Computed values

Co₂PdSi₂(100) surface (No. 127), 13.2 Å thin film
functional: WC
density of states within about 0.2 eV of the Fermi level: 0.663 states/eV per atom

Zr₂PtNi₂ (No. 127), Au_Pt, on 1 of 6 sublattice sites
functional: DFT (r2SCAN)
substitution energy: 0.75 eV

hexagonal Tb₂O₃(0001) surface, 17.3 Å thin film
functional: DFT (r2SCAN)
remark: doubtful: the cell isn't fully relaxed
density of states within about 0.2 eV of the Fermi level: 1.950 states/eV per atom
spin polarisation near the Fermi level: -100 %
largest spin moment on one atom: 5.889 μB

CsRbCa2Bi2 (P4mm)
functional: PET-OMat-S (machine-learned potential)
elastic constant C44: 5.32 GPa
Poisson's ratio (Hill average): 0.278
longitudinal speed of sound in a polycrystal: 2.417 km/s
transverse speed of sound in a polycrystal: 1.340 km/s
elastic Debye temperature: 124.7 K

xenotime-type DyAsO₄
functional: MACE-MPA-0 (machine-learned potential)
volume: 13.6 Å³ per atom
measured: volume = 13.10 Å³/atom (diffraction)

Ag₂GeSSe₂ (No. 36)
functional: hybrid DFT (HSE06)
formation energy: -0.28 eV per atom

NbSiSe (No. 129), As_Si, on 1 of 8 sublattice sites
functional: DFT (LDA)
density of states within about 0.4 eV of the Fermi level: 0.436 states/eV per atom

FeCoNi(001) surface (No. 62), 7.4 Å thin film
functional: PET-OMat-S (machine-learned potential)
surface energy: 2.40 J/m²

Bi₂Se₃O₁₀ (No. 15), As_O (site 4 of 5), on 1 of 20 sublattice sites
functional: DFT-PBEsol
net spin moment of the cell: 1 μB

Ba2Ca2As2O (I4/mmm), neutral Ca-on-Ba antisite, 35-atom cell
functional: DFT-PBEsol
calculated widest gap near the Fermi level: 0.483 eV
calculated gap between filled and empty levels: 0.483 eV

BeAg2SnTe4 (I-42m), (100) surface, 15.1 Å film
functional: hybrid DFT (HSE06)
calculated smallest direct gap: 0.866 eV

Ba₃Nb₄O₁₂ (No. 229)
functional: r2SCAN-L
remark: doubtful
density of states within about 0.4 eV of the Fermi level: 0.186 states/eV per atom

Rh₅Zn₄Si(101) surface (No. 123), 8.7 Å thin film
functional: PET-MAD-S 1.6 (machine-learned potential)
surface energy: 2.17 J/m²

MoO₃-II (No. 11), Pd_Mo, on 1 of 8 sublattice sites
functional: hybrid DFT (HSE06)
remark: doubtful: it includes the strain energy of another functional's geometry
substitution energy: 10.08 eV

ZrTaW₁₄ (No. 65)
functional: DFT (r2SCAN)
density of states within about 0.4 eV of the Fermi level: 0.382 states/eV per atom

Hg₂ZnSTe₂(100) surface (No. 119), 6.5 Å thin film
functional: HSEsol
remark: doubtful: it includes the strain energy of another functional's geometry
surface energy: 0.27 J/m²

Ga₇P₄As₃ (No. 44), Al_Ga (next to 3 As and 1 P), on 1 of 14 sublattice sites
functional: TM
remark: doubtful: it includes the strain energy of another functional's geometry
substitution energy: -0.21 eV

Mg2Ir5CoB2 (P4/mbm), neutral Co vacancy, 40-atom cell
functional: N12
density of states within about 0.4 eV of the Fermi level: 0.666 states/eV per atom
spin polarisation near the Fermi level: -22.68 %
net spin moment of the cell: 7.089 μB
largest spin moment on one atom: 1.755 μB

9R-BaRuO3 (R-3m), Rb substituting for Ba (site 1 of 2), 16.7% Rb
functional: DFT-PBEsol
density of states within about 0.4 eV of the Fermi level: 0.576 states/eV per atom

WMoS₂Te₂ (No. 160), Bi_S (next to 3 Mo), on 1 of 8 sublattice sites
functional: DFT (LDA)
remark: doubtful: it includes the strain energy of another functional's geometry
substitution energy: 2.28 eV

Ba₂Rh (No. 164)
functional: DFT (LDA)
volume: 36.2 Å³ per atom

Sc8P3S4O (R-3m), B substituting for S (site 1 of 2), 1 in 8
functional: r2SCAN+SOC
remark: doubtful: it includes the strain energy of another functional's geometry
substitution energy: 2.66 eV

CaMgTi₂O₆ (No. 146), Ga_Mg, on 1 of 4 sublattice sites
functional: r2SCAN+D3(BJ)-ATM
net spin moment of the cell: 1 μB
largest spin moment on one atom: 0.115 μB

YbPt₃(111) surface (No. 221), 4.7 Å thin film
functional: DFT-PBEsol
work function: 4.02 eV

Ca₄Ga₂Al(101̄1) surface (No. 166), 13.1 Å thin film
functional: DFT (r2SCAN)
calculated band gap: 0.00 eV

Ti4InGeN2 (P-6m2), (11-20) surface, 4.5 Å film
functional: DFT (r2SCAN)
calculated band gap: 0.00 eV

Sc₄Zr₂Al₂SiC (No. 139)
functional: DFT (r2SCAN)
volume: 21.0 Å³ per atom

HfNb₄C₃ (No. 194), N_C (site 2 of 2), dopant: N, 16.7%
functional: DFT (r2SCAN)
density of states within about 0.4 eV of the Fermi level: 0.570 states/eV per atom

Zr3As2 (Pnma), (001) surface, 10.1 Å film
functional: hybrid DFT (HSE06)
calculated band gap: 0.00 eV

NiCo₂O₄ (No. 141), Al_Ni, on 1 of 4 sublattice sites
functional: DFT-PBEsol
lattice constant a: 5.626 Å
lattice constant c: 7.970 Å
mean distance from the doped site to its 4 nearest neighbours: 1.805 Å
change in volume per atom: -0.312 %

Hg3SeTe2 (Imm2)
functional: DFT-PBEsol
formation energy: -0.16 eV per atom

Ag₅Al (No. 123), neutral Alᵢ, 24 atoms/cell
functional: optB86b-vdW
density of states within about 0.4 eV of the Fermi level: 0.246 states/eV per atom